First-principles data

When In substituting for Ge in YGeS (I4/mmm) (1 in 10) is calculated with HISS, the electronic density of states near the Fermi level (within about 0.4 eV) is 0.263 states/eV per atom.
We ran SCAN on hexagonal Cd3Pd (#194) and found that its calculated Eg is 0.00 eV.
We ran r2SCAN on monoclinic AgCaSr (001) (#12) (21.7 Å thick) and found that its electronic density of states near the Fermi level (within about 0.2 eV) is 0.778 states/eV per atom.
When HgZn4S4Se (Imm2) is calculated with r2SCAN, the cell volume per atom is 21.4 Å³ per atom.
We ran HSE06 on a neutral Ti-on-W antisite (TiW) in cubic AlWNbTi (#216) (32-site supercell, all Δμ = 0 relative to the elemental phases) (remark: doubtful: it includes the strain energy of another functional's geometry) and found that its E_f is 0.72 eV.
We ran HSE06 on tetragonal NiMoTiHf (110) (#99) (9.0 Å thick) (remark: doubtful: it includes the strain energy of another functional's geometry) and found that its E_surf is 2.19 J/m2.
We ran vdW-DF3-opt2 on monoclinic ordered Hg0.6Zn0.4Te (100) (#5) (20.0 Å thick) and found that its E_vac − E_CBM is 4.79 eV.
When cubic CuPdZrMg (#216) is calculated with PET-OMat-S (machine-learned potential), the softest optical mode frequency at q = 0 (negative if unstable) is 84.44 cm⁻¹.
Experiment gives bulk Cu2SiS3 (Cc) a band gap of 2.56 eV (powder). When the (010) surface of Cu2SiS3 (Fdd2) (5.5 Å film) is calculated with LDA (remark: doubtful: the result may owe much to the strain of another method's geometry), the calculated minimum direct band gap is 0.710 eV.
When α-BiLi (110) (7.1 Å thick) is calculated with PBEsol, the mean nearest-neighbour distance is 3.140 Å, the separation of the film's two opposite outermost atomic planes is 4.729 Å and the separation of the closest pair of atoms is 3.136 Å.
When tetragonal Ni4ScMg3 (#123) is calculated with r2SCAN, the heat of formation is -0.19 eV/atom.
We ran r2SCAN on rhombohedral PdRh2Ru (11-20) (#166) (5.4 Å thick) and found that its mean nearest-neighbour distance is 2.557 Å, its separation of the film's two opposite outermost atomic planes is 4.088 Å and its separation of the closest pair of atoms is 2.507 Å.
We ran vdW-DF3-opt1 on tetragonal RuAsO4 (#109) and found that its electronic density of states near the Fermi level (within about 0.4 eV) is 0.412 states/eV per atom.
When orthorhombic Ru2YCP (100) (#63) (5.6 Å thick) is calculated with r2SCAN, the electronic density of states near the Fermi level (within about 0.2 eV) is 0.659 states/eV per atom.
When a neutral P-on-Au antisite in La2Pd3AuP4 (P-4m2) (40-atom cell) is calculated with HISS, the electronic density of states near the Fermi level (within about 0.4 eV) is 0.257 states/eV per atom.
We ran r2SCAN on tetragonal Ti5S4 (#87) and found that its electronic density of states near the Fermi level (within about 0.4 eV) is 0.724 states/eV per atom.